{"formula": "AlMg₃Rh₄", "sg": "P4/mmm", "xc": "r²SCAN+D3(BJ)-ATM+SOC", "formation energy per atom [eV atom⁻¹]": -0.7}
{"formula": "LiO₂", "sg": "P2₁/c", "xc": "DFT-r2SCAN", "mean atomic volume [Å^3/atom]": 10, "observed": "LiO2 (Fm-3m): volume 8.59 Å³/atom (diffraction)"}
{"formula": "CZr₃", "sg": "R3̄c", "xc": "DFT-PBEsol", "formation energy per atom [eV atom⁻¹]": -0.4}
{"formula": "CdMgSTe", "sg": "R3m", "xc": "DFT-HSE06", "calculated E_gap [eV]": 1.6}
{"formula": "Cl₃IRbSTa", "sg": "P1", "xc": "DFT-PBEsol", "formation energy per atom [eV atom⁻¹]": -1.4}
{"formula": "CaScZn₄", "sg": "F4̄3m", "xc": "PET-OMat-S (machine-learned potential)", "formation energy per atom [eV atom⁻¹]": -0.3}
{"formula": "HfSiV", "sg": "P4/nmm", "xc": "DFT-PBEsol", "mean atomic volume [Å^3/atom]": 16}
{"formula": "GeSe₅Sn₄", "sg": "R3̄m", "xc": "PBE0", "mean atomic volume [Å^3/atom]": 26}
{"formula": "Sn2Te", "sg": "P63/mmc", "xc": "optB86b-vdW", "mean density of states in a window of roughly ±0.2 eV centred on E_F [states/eV per atom]": 0.465}
{"formula": "GePbS4", "sg": "I-4", "xc": "DFT-HSE06", "remark": "doubtful", "average electron effective mass [mₑ]": 0.49}
{"formula": "HfPd₅", "sg": "Cmmm", "case": "at the lattice parameters of TiPd₅", "xc": "DFT-HSE06", "remark": "without LO-TO splitting", "top zone-centre optical mode [cm⁻¹]": 225}
{"formula": "CaO₆PbTi₂", "sg": "Amm2", "xc": "DFT-PBEsol", "incompressibility [GPa]": 81}
{"formula": "TiW", "sg": "Fd3̄m", "xc": "DFT-HSE06", "remark": "without LO-TO splitting", "top zone-centre optical mode [cm⁻¹]": 246}
{"formula": "BeCdSeTe", "sg": "Pmm2", "case": "(100) in-plane biaxial strain of +1%", "xc": "DFT-PBEsol", "lowest optical phonon frequency at Γ (imaginary shown as negative) [cm⁻¹]": 64.86}
{"formula": "C₄NbTi₇", "sg": "R3m", "xc": "GFN1-xTB (tight binding)", "remark": "without LO-TO splitting", "top zone-centre optical mode [cm⁻¹]": 619}
{"formula": "Pt₂Se₄Te₂Ti", "sg": "P3̄m1", "xc": "r²SCAN+rVV10", "mean density of states in a window of roughly ±0.2 eV centred on E_F [states/eV per atom]": 0.294, "electron spin polarization in an energy window around E_F [%]": 65.12, "maximum local spin moment [Bohr magnetons]": 0.301}
{"formula": "Mo₃V", "sg": "Immm", "xc": "DFT-HSE06", "mean density of states in a window of roughly ±0.4 eV centred on E_F [states/eV per atom]": 0.421}
{"formula": "PtSiSn₂Sr", "sg": "I4mm", "case": "at the lattice parameters of BaPtSn₂Si", "xc": "DFT-HSE06", "remark": "without LO-TO splitting", "top zone-centre optical mode [cm⁻¹]": 338}
{"formula": "MgMoS₄", "sg": "P2/c", "xc": "DFT-r2SCAN", "calculated E_gap [eV]": 0.0}
{"formula": "La2Pt2Hg", "sg": "Immm", "case": "on the lattice of La2Pt2Zn", "xc": "DFT-HSE06", "remark": "without LO-TO splitting", "top zone-centre optical mode [cm⁻¹]": 162}
{"formula": "SSb₂Se₂", "sg": "C2/m", "xc": "GW (G0W0 from r²SCAN)", "calculated E_gap [eV]": 0.3, "observed": "SSb2Se2 (alloy, Pnma): band gap 1.25 eV (nanostructure, optical absorption)"}
{"formula": "Pd₂ReTi₃", "sg": "P4/mmm", "case": "at the lattice parameters of Ti₃ReNi₂", "xc": "HISS", "remark": "without LO-TO splitting", "top zone-centre optical mode [cm⁻¹]": 350}
{"formula": "GaIrRhZn", "sg": "F4̄3m", "xc": "PET-MAD-S 1.6 (machine-learned potential)", "Voigt–Reuss–Hill shear modulus [GPa]": 95.69, "isotropic Young's modulus in the Voigt–Reuss–Hill (VRH) scheme [GPa]": 247.0, "C11 [GPa]": 312.5, "C12 [GPa]": 138.6, "C44 [GPa]": 102.0, "Poisson's ratio from the Hill-averaged bulk and shear moduli": 0.291}
{"formula": "Li7TaO6", "sg": "R3", "xc": "DFT-HSE06", "calculated lowest direct bandgap [eV]": 6.336}